According to optB88-vdW, CaCu5-type LaNi5 has a cell volume per atom of 14.3 Å^3/atom. In experiments on LaNi5 (P6/mmm), the volume is 14.46 Å³/atom (diffraction).

According to revPBE+D3, Ag2MoO4 (Fd-3m) (remark: D3 may have made this false) has a calculated minimum direct band gap of 2.07 eV. Experimentally, it has an optical gap of 3.38 eV (the highest of five samples, the lowest being 3.30 eV, at an unstated temperature, by diffuse reflectance, on a powder).

According to PBE0, (NH4)6Sb4(SO4)3F12 (P3) (remark: it relaxed far from the starting structure; of the electrons alone, at long wavelengths) has a refractive index of 1.53 and a birefringence of 0.00850.

At the revPBE level, CeSn3 (Pm-3m) shows a modulus of elasticity in shear (isotropic) of 30.3 GPa, a polycrystalline Young's modulus E of 76.8 GPa, an isotropic transverse contraction ratio of 0.267, an elastic stiffness c11 of 82.3 GPa, an elastic stiffness c12 of 41.4 GPa and an elastic stiffness c13 of 41.4 GPa. Experiment gives CeSn3 (Pm-3m) a Young's modulus of 69 GPa (nanoindentation) and a C11 of 81 GPa.

According to revPBE, Au2HfAl (Fm-3m) has a unit-cell parameter a of 6.656 angstrom. As measured, Au2HfAl (Fm-3m) has a = 6.55 Å (Cu2AlMn type, from two-phase alloy of this nominal composition, X-ray powder diffraction).

At the HSE06+D3 level, LiMgVO4 (Cmcm) shows a unit-cell parameter a of 5.566 angstrom, a b lattice parameter of 8.479 angstrom and a c lattice constant of 6.139 angstrom. In the lab, LiMgVO4 (Cmcm) shows a = 5.628, b = 8.612, c = 6.238 Å (293 K, diffraction, on the paper's own axes).

According to optB88-vdW, perovskite KCuF3 (I4/mcm) has a formation energy from the elements of -2.30 eV per atom.

At the G₀W₀@r²SCAN level, spinel ZnFe2O4 (on the r2SCAN+U structure) shows a calculated band gap of 2.38 eV. Measurements on it find an optical gap of 1.91 eV.

According to PBE+D3, calcite-type FeBO3 (remark: D3 may have made this false) has a formation energy from the elements of -1.84 eV per atom.

At the vdW-DF2 level, Nb2AlC MAX phase shows a unit-cell parameter a of 3.176 angstrom and a c lattice constant of 14.069 angstrom. When it is measured, a = 3.107, c = 13.888 Å (X-ray diffraction).

According to rVV10, FeAl (Pm-3m) has a total magnetic moment per atom of 0.34 μ_B/atom.

According to rev-vdW-DF2, MoF5 (C2/m) has a calculated minimum direct band gap of 0.26 eV.

According to rev-vdW-DF2, cubic ScF3 has an incompressibility of 93 GPa. As measured, it has a bulk modulus of 61 GPa (290 K, neutron powder diffraction).

At the PBE+D3 level, permingeatite (Cu3SbSe4) shows an incompressibility of 67 GPa.

At the DFT (LDA) level, Ti2SnC MAX phase (P63/mmc) shows an elastic stiffness c33 of 293 GPa, an elastic stiffness c44 of 112 GPa and an elastic stiffness c66 of 101 GPa.

According to vdW-DF2, filled skutterudite LaRu4P12 has an incompressibility of 122 GPa. Measurements on it find a bulk modulus of 172 GPa (powder, high-pressure synchrotron XRD).